Simulation summary

According to PET-MAD-S 1.6 (machine-learned potential), LiRhF4 (Cmmm) (+2.4% uniaxial strain along [010]) has an atomic volume of 11.3 Å³ per atom.
Measurements on NbC (Fm-3m) find a volume of 11.16 Å³/atom (diffraction). At the r²SCAN+rVV10 level, rock-salt niobium carbide (Fm-3m, cubic) shows an atomic volume of 11.2 Å³ per atom.
At the GGA-PBEsol level, tetragonal ordered Cs₀.₅Rb₀.₅CdP (P4mm, tetragonal) shows an atomic volume of 27.8 Å³ per atom.
According to GGA-PBEsol, rhombohedral SrSb₂HfO₆ (R3, rhombohedral) has an atomic volume of 16.9 Å³ per atom.
At the MACE-MPA-0 (machine-learned potential) level, tetragonal BaZrCo₂ (P4/mmm, tetragonal) shows an atomic volume of 21.3 Å³ per atom.
At the r²SCAN level, tetragonal Pb₂GeS₂Se (I4/mmm, tetragonal) shows an atomic volume of 25.2 Å³ per atom.
According to LDA, monoclinic Mg₂ZrO₄ (C2/m, monoclinic) has an atomic volume of 12.7 Å³ per atom.
Experiment gives AgCl (Fm-3m) a volume of 21.33 Å³/atom (diffraction). According to HSE, AgCl (P63/mmc) has an atomic volume of 21.9 Å³ per atom.
According to r²SCAN+rVV10, tetragonal Nb₄Ir₄Ga₂BiSb (I-4, tetragonal) has an atomic volume of 19.1 Å³ per atom.
At the SCAN+rVV10 level, CuAu-ordered Ga₀.₅Al₀.₅As (at 8 GPa) shows an atomic volume of 20.8 Å³ per atom.
According to GGA-PBEsol, orthorhombic HfNb₃Sn₂ (Amm2, orthorhombic) (remark: doubtful: it relaxed to a cell whose proportions differ from the given one's by over 8%) has an atomic volume of 19.2 Å³ per atom.
At the r²SCAN level, BaCdOPo (P63mc) (+0.75% biaxial strain in the (10-10) plane) shows an atomic volume of 29.9 Å³ per atom.